Calculated properties

| compound | space group | case | experimental value | functional | result |
|---|---|---|---|---|---|
| PtSb2 | P-3m1 | - | PtSb2 (geversite, Pa-3): density 10.97 g/cm³ (X-ray density) | r2SCAN | calculated density 10.14 g/cc; mean distance to the closest neighbouring atom 2.689 Å; length of lattice vector a 3.976 Å; cell length c 5.246 Å; Sb-site bond length averaged over the 3 nearest neighbours 2.689 Å |
| Pb2TiSnO6 | I4/m | - | - | HSE06 | theoretical min. direct gap 3.477 eV |
| orthorhombic NiGe | - | +2% (001) biaxial strain, out-of-plane dimension fixed | - | LDA | theoretical electronic band gap 0.00 eV |
| Zr2N2S | P-3m1 | +1.2% biaxial strain in the (11-20) plane | unstrained Zr2N2S (P-3m1): volume 14.43 Å³/atom (diffraction) | PET-OMat-S+D3(BJ) (machine-learned potential) | volume per atom 14.5 Å³ per atom |